First-principles data

Crystal; Symmetry; Case; Theory; Volume [Å³/atom]; observed
triclinic GeV₂Se₅; P1̄; -; r2SCAN+rVV10; 22; -
cubic WSi₂O₇; Pa3̄; -; r2SCAN+rVV10; 14; -
MgGa2TiO6; P-3m1; -; r²SCAN; 13; -
orthorhombic ZrZn₂O₄; Pbca; -; r²SCAN; 12; -
orthorhombic Pt₉Si; Cmcm; -; r²SCAN; 15; -
trigonal ThCoCl₆; P3̄1c; -; r2SCAN+U+rVV10; 27; -
tetragonal Fe₂Cu₄O₅; I4̄2d; -; r2SCAN+U; 14; -
monoclinic GaCo₂BiO₅; P2₁/c; -; HSE06+D3; 13; -
triclinic SnCuOF₇; P1; -; r2SCAN+rVV10; 12; -
hexagonal MoTi₂As₅; P6̄m2; -; r2SCAN+rVV10; 19; -
tetragonal Al₅N₄; I4̄; -; r²SCAN; 11; -
orthorhombic CaGeO₄; Pmma; -; r²SCAN; 11; -
orthorhombic cobalt(II) pyrovanadate; Fdd2; -; r2SCAN+U; 13; Co2V2O7 (P21/c): volume 11.71 Å³/atom (diffraction)
YMo2Mn; P21/m; -; r²SCAN; 20; -
tetragonal In₂SbTe₅; I4/mmm; -; r2SCAN+rVV10; 31; -
orthorhombic FeO(OH)·H₂O; Cmc2₁; -; r2SCAN+U+rVV10; 8; -
cubic Sr₂LiBrO₆; Fm3̄m; -; r²SCAN; 12; -
Sc4Ir2Zn3Sn4; P-43m; -; r2SCAN+rVV10; 20; -
monoclinic Ti₂GeWN₆; P2₁/m; -; r²SCAN; 12; -
monoclinic FeVB₂O₆; P2/c; -; r2SCAN+U; 9; -
tetragonal aluminium monoxycarbide; I4̄2d; -; r²SCAN; 11; -
orthorhombic digold sulfide; Cmce; treated as non-magnetic; r2SCAN+rVV10; 23; Au2S (Pn-3m): volume 21.09 Å³/atom (diffraction)
rhombohedral PtSr₃Te₄; R3̄m; -; r²SCAN; 33; -
monoclinic Sb₃Te₇; C2; -; r2SCAN+rVV10; 33; -
monoclinic Cr₃SrSi; P2₁/m; -; r²SCAN; 19; -
tetragonal ZnPdNa; P4₁22; -; r²SCAN; 17; -
SnIrO4; P21/c; -; r2SCAN+rVV10; 11; -
Cs3Er2Br3Cl6; P-3m1; -; r2SCAN+rVV10; 33; -
monoclinic ZnCdMgO₃; Cc; -; r²SCAN; 13; -
monoclinic NbAg₂O₃; P2₁/c; -; r²SCAN; 14; -
Zr2CoN; Cmcm; -; r²SCAN; 14; -
Co2HfSnO6; P-3m1; -; r2SCAN+U+rVV10; 12; -